Simulation summary

[r2SCAN] Zr2HfO in C2/c: enthalpy of formation = -1.50 eV per atom
[r2SCAN] ZnRh2Si in Fm-3m: net magnetic moment μ = 0.00 Bohr magnetons per atom
[r2SCAN] orthorhombic SnSrO3 in Pnma: bulk modulus B = 162 GPa
[r²SCAN, against HSE06's band edges] Si2ON2 in Cmc21, Ni at an interstitial site: defect donor level below the conduction band edge = 2.85 eV, acceptor ionization energy = 4.86 eV, depth of the defect's deepest level from the nearer band edge = 2.85 eV
[r²SCAN+rVV10] K3OCl(0 1 0) surface in Pnma: specific surface energy = 0.32 J m-2
[HSE06] Sn4Se3S in R3m: calculated bandgap = 0.60 eV; vs experiment: Sn4Se3S (alloy, Pnma): band gap = 0.94 eV (300 K)
[r²SCAN-L] Ga2Sr3O6 in I4/mmm, element: Ga: mean ⁷¹Ga nuclear magnetic shielding = 1642 ppm, Ga-71 chemical shielding spread between sites = 0 ppm
[r2SCAN] alpha-MgSO4: enthalpy of formation = -2.12 eV per atom; vs experiment: formation enthalpy = -1284.9 kJ/mol, or -2.2195 eV/atom (298 K)
[r²SCAN+rVV10] Heusler InZrAu2(1 1 1) surface in Fm-3m: E_vac − EF = 4.70 eV
[r2SCAN] Hf2Pt3Zn in P4mm, (001) surface: specific surface energy = 1.87 J m-2
[r2SCAN] BaTeO3 in P21/m: hole polaron level above the VBM = 1.56 eV, self-trapping energy for holes = 0.492 eV
[r2SCAN] ThTaC2 in Pnma, (014) surface: specific surface energy = 2.24 J m-2
[r²SCAN+rVV10] cubic HfPbO3: enthalpy of formation = -2.77 eV per atom
[r2SCAN] Zn2Si2Sb3P in C2: calculated bandgap = 0.93 eV
[HSEsol] In31MnO32 in I4mm (remark: the magnetic order is undecided): largest atomic magnetic moment = 3.19 Bohr magnetons, saturation magnetization = 0.04 T
[r2SCAN] Pb2TeO5 in C2/c: net magnetic moment μ = 0.00 Bohr magnetons per atom
[r2SCAN] Hf2ZnSb3 in P-4m2, (001) surface: E_vac − EF = 4.61 eV
[r2SCAN] Tl3Te2 in P-3m1: net magnetic moment μ = 0.00 Bohr magnetons per atom
[r2SCAN] Ba3SiO5(3 0 1) surface in I4/mcm (remark: may be polar): specific surface energy = 0.89 J m-2
[r2SCAN] InZn2AsTe2 in P3m1, neutral Te monovacancy, Te-rich: formation energy = 3.22 eV
[r2SCAN] La3ZnO6 in Cmc21, (131) surface: specific surface energy = 0.77 J m-2
[r2SCAN] Na2LiRhH4 in I4/mmm: mean surface energy of the equilibrium morphology = 0.46 J m-2, fractional area of the dominant set of symmetry-equivalent faces on the Wulff polyhedron = 72 %, equilibrium crystal shape (ECS) flatness = 1.16, elongation of the Wulff shape = 1, sphericity of the Wulff shape = 0.90, energy of formation of a 5 nm nanocrystal = -0.312 eV per atom
[HSE06] Na3InS3 in C2/c: calculated bandgap = 3.36 eV
[r2SCAN] W3Bi17O34 in P1: calculated bandgap = 0.71 eV